Calculated properties

[PBE] ordered Ga0.4Al0.6As0.8Sb0.2 in R3m, +3.6% equibiaxial strain in (10-10): c = 52.45 Å, volumetric mass density = 4.065 g/cm³, mean NN distance = 2.534 Å, shortest Ga–X distance (X in the first shell) = 2.521 Å, d_max from Ga to its first coordination shell = 2.573 Å, strain component in the direction normal to (10-10) = -2.005 %
[PBE] defect chalcopyrite CdAl2Te4 in I-4, +1% uniaxial strain along [100]: c = 11.89 Å, volumetric mass density = 4.749 g/cm³, mean NN distance = 2.692 Å, shortest Cd–X distance (X in the first shell) = 2.878 Å, d_max from Cd to its first coordination shell = 2.878 Å, average transverse strain = -0.293 % [measured: unstrained CdAl2Te4 (I-4): a = 6.011, c = 12.21 Å (powder); unstrained CdAl2Te4 (defect chalcopyrite, I-4): density 5.1 g/cm³ (structure uncertain)]
[PBEsol] rutile HfO2, uniaxial [100] strain of +2.4%: c = 3.189 Å, volumetric mass density = 9.397 g/cm³, mean NN distance = 2.078 Å, shortest Hf–X distance (X in the first shell) = 2.078 Å, d_max from Hf to its first coordination shell = 2.084 Å, average transverse strain = -0.927 % [measured: unstrained HfO2 (phase not stated): density 10.2 g/cm³]
[PBE] Zr2Nb4C3N3 in P3m1, +1.2% equibiaxial strain in (10-10): c = 16.57 Å, volumetric mass density = 7.546 g/cm³, mean NN distance = 2.226 Å, shortest Zr–X distance (X in the first shell) = 2.242 Å, d_max from Zr to its first coordination shell = 2.376 Å, strain component in the direction normal to (10-10) = -0.693 %
[PBE] TiTaMo6 in P4/mmm, uniaxial [100] strain of +2%: c = 6.336 Å, volumetric mass density = 10.34 g/cm³, mean NN distance = 2.728 Å, shortest Ti–X distance (X in the first shell) = 2.724 Å, d_max from Ti to its first coordination shell = 2.781 Å, average transverse strain = -0.646 %
[r2SCAN] ZrMoN2 in P-6m2, -2% equibiaxial strain in (10-10): c = 5.585 Å, volumetric mass density = 8.326 g/cm³, mean NN distance = 2.169 Å, shortest Mo–X distance (X in the first shell) = 2.129 Å, d_max from Mo to its first coordination shell = 2.161 Å, strain component in the direction normal to (10-10) = 1.752 %
[PBE+D3(BJ)] BaCl2 in P-3m1 (remark: doubtful): c = 5.314 Å
[PBEsol] SrPdO2 in P4/mmm, -1% biaxial strain in the (100) plane: c = 3.356 Å, volumetric mass density = 6.864 g/cm³, mean NN distance = 2.163 Å, shortest O–X distance (X in the first shell) = 2.002 Å, d_max from O to its first coordination shell = 2.035 Å, strain component in the direction normal to (100) = 0.656 %
[PBEsol] LuTaO4 in P-4m2 (remark: doubtful): c = 5.226 Å
[PBE] ordered Hf0.2Zr0.8N in I4/m, +1.2% equibiaxial strain in (100): c = 4.641 Å, volumetric mass density = 8.317 g/cm³, mean NN distance = 2.270 Å, shortest N–X distance (X in the first shell) = 2.247 Å, d_max from N to its first coordination shell = 2.343 Å, strain component in the direction normal to (100) = -0.719 %
[PBEsol] Pb3HfTi2O9 in P4mm (remark: doubtful): c = 12.45 Å, avg. NN distance at the Hf site (5 neighbors) = 2.022 Å
[rev-vdW-DF2] ordered WSe0.5Te1.5 in P-6m2 (remark: doubtful): c = 27.91 Å
[PBEsol] CsAu3Se2 in P-3m1, -1.5% biaxial strain in the (10-10) plane: c = 5.336 Å, volumetric mass density = 8.353 g/cm³, mean NN distance = 2.650 Å, shortest Au–X distance (X in the first shell) = 2.444 Å, d_max from Au to its first coordination shell = 2.447 Å, strain component in the direction normal to (10-10) = 1.714 % [measured: unstrained CsAu3Se2 (P-3m1): c = 5.205 Å (single crystal, single-crystal diffraction)]
[PBEsol] Mn2Te3 in R-3c, -1.6% equibiaxial strain in (0001) (remark: doubtful): c = 17.39 Å, mean NN distance = 2.616 Å, shortest Te–X distance (X in the first shell) = 2.616 Å
[PBEsol] NbCrSe2 in P-6m2, +2% equibiaxial strain in (10-10) (remark: not the ground state): c = 8.418 Å, volumetric mass density = 5.996 g/cm³, mean NN distance = 2.532 Å, shortest Nb–X distance (X in the first shell) = 2.577 Å, d_max from Nb to its first coordination shell = 2.595 Å, strain component in the direction normal to (10-10) = -0.933 %
[PBEsol] wurtzite GaP in P63mc, +1% equibiaxial strain in (10-10): c = 6.378 Å, volumetric mass density = 4.107 g/cm³, mean NN distance = 2.354 Å, shortest Ga–X distance (X in the first shell) = 2.354 Å, d_max from Ga to its first coordination shell = 2.379 Å, strain component in the direction normal to (10-10) = -0.535 % [measured: GaP (P63mc): a = 3.842, c = 6.335 Å (nanostructure, synchrotron X-ray diffraction); unstrained GaP (zincblende, F-43m): density 4.13 g/cm³ (300 K)]